tantalum(III) nitride (space group I4_1md, #109), +1% isotropic strain within the (001) plane / DFT-r2SCAN / V/N 11.0 Å3/atom [measured: unstrained TaN (P6/mmm): volume = 11.28 Å³/atom (diffraction)]
alpha-cristobalite SiO2 (space group P41212), +2.4% biaxial strain in the (001) plane / HSE06@PBE / calculated band gap 7.20 eV [measured: unstrained SiO2 (amorphous): band gap = 8.9 eV (approximate)]
Th2Sn (space group I4/mcm, #140) / PET-MAD-S 1.6 (machine-learned potential) / elastic modulus C44 41.54 GPa / polycrystalline Poisson's ratio ν (Hill average) 0.321 / vL (polycrystal) 3.046 km s⁻¹ / isotropic aggregate VS 1.562 km s⁻¹ / ΘD (elastic) 166.8 K
Pd4GeSi3 (space group Pm, #6), -1% isotropic strain within the (010) plane / DFT-PBE / DOS near EF (about ±0.2 eV) 0.253 states/eV per atom / energy relative to the unstrained structure 1.091 meV/atom / half-trace of the in-plane stress tensor (compression negative) -1.296 GPa
Li4CoCuIn2 (space group R3m, #160) / RPBE (remark: doubtful: it includes the strain energy of another functional's geometry) / formation enthalpy -0.07 eV/atom
WSeTe (space group Pm, #6), -1% isotropic strain within the (001) plane / optB88-vdW / calculated band gap 0.00 eV
Ti2CN (space group R-3m, #166), under +6.75% shear between [0001] and [11-20] / DFT (LDA) / DOS near EF (about ±0.2 eV) 0.333 states/eV per atom / average electron speed at the Fermi level 5.788 10⁵ m/s
InAlO3 (space group R32), +1% biaxial strain in the (0001) plane, other dimensions held / PBE+D3(BJ) / electron effective mass m* 0.26 mₑ
Tl4AsF (space group R-3m, #166) / DFT-PBE (remark: doubtful) / DOS near EF (about ±0.2 eV) 0.370 states/eV per atom
Ta3ZrC4 (space group Cmmm), on the lattice of Ta3TiC4 / DFT-PBEsol / DOS near EF (about ±0.2 eV) 0.288 states/eV per atom
CuAlCr4S8 (space group F-43m, #216), +0.75% isotropic strain within the (001) plane / CHGNet 0.3.0 (machine-learned potential) / energy relative to the unstrained structure 0.447 meV/atom / half-trace of the in-plane stress tensor (compression negative) 0.539 GPa
CaCu5-type YCu5 (space group P6/mmm, #191) / DFT-PBEsol / calculated density 7.855 g/cm³ / average distance from each atom to its closest neighbor 2.536 Å / length of lattice vector a 4.967 Å / lattice parameter c 4.023 Å / mean radius of the first coordination shell around the copper site 2.475 Å [measured: a = 4.984, c = 4.117 Å (diffraction)]